Pb5S4Te (Immm), (100) surface, 8.5 Å film by HSE06 hybrid DFT => calculated smallest valence-to-conduction band gap at the same k-point 1.267 eV
CoPS (P21/c), (001) surface, 13.3 Å film by r2SCAN meta-GGA => calculated smallest valence-to-conduction band gap at the same k-point 0.434 eV
orthorhombic WSTe (Pmma) by HSE12 => calculated smallest valence-to-conduction band gap at the same k-point 1.665 eV
Ag3AuSe2 (R32) by HSE06 hybrid DFT (remark: doubtful) => calculated smallest valence-to-conduction band gap at the same k-point 1.218 eV; vs lab value: Ag3AuSe2 (I4132): band gap = 0.9 eV (powder, diffuse reflectance)